Simulation summary

We ran r2SCAN+U on Ca<sub>3</sub>Mn<sub>2</sub>W<sub>2</sub>O<sub>12</sub> (space group P1, no. 1) and found that its 11 component of the elastic stiffness tensor in Voigt notation is 227 GPa, its 12 component of the elastic stiffness tensor in Voigt notation is 94.4 GPa, its 13 component of the elastic stiffness tensor in Voigt notation is 91.6 GPa, its 22 component of the elastic stiffness tensor in Voigt notation is 236 GPa, its 23 component of the elastic stiffness tensor in Voigt notation is 93.8 GPa and its 33 component of the elastic stiffness tensor in Voigt notation is 299 GPa.

When PbAlO(BO<sub>3</sub>) (space group Pbcn, no. 60) is calculated with r2SCAN, the shortest B–O bond length is 1.38 Å, the shortest Al–O bond length is 1.82 Å and the shortest Pb–O bond length is 2.32 Å.

We ran r2SCAN+U on DyFeGe<sub>2</sub>O<sub>7</sub> (space group C2/m, no. 12) and found that its V/N is 12.3 Å3/atom. As measured, DyFeGe2O7 (P21/m) has a volume of 12.25 Å³/atom (diffraction).

When TlAuH<sub>2</sub>F<sub>8</sub> (space group P-1, no. 2) is calculated with r2SCAN+rVV10, the V/N is 11.2 Å3/atom.

When Mg<sub>3</sub>IrO<sub>6</sub> (space group R-3, no. 148) is calculated with HSE06, the computed E<sub>g</sub> (direct) is 1.94 eV.

We ran r2SCAN+U on Tl2InNpI6 (space group R3) and found that its computed energy band gap is 2.22 eV.

When ZnCrIrO<sub>6</sub> (space group P4<sub>2</sub>nm, no. 102) is calculated with HSE06, the computed energy band gap is 0.29 eV.

When Hf2Rh4Pt2B (space group I4/mmm) is calculated with r2SCAN, the shortest Rh–B bond length is 2.06 Å, the shortest Pt–B bond length is 2.07 Å and the shortest Hf–Rh bond length is 2.84 Å.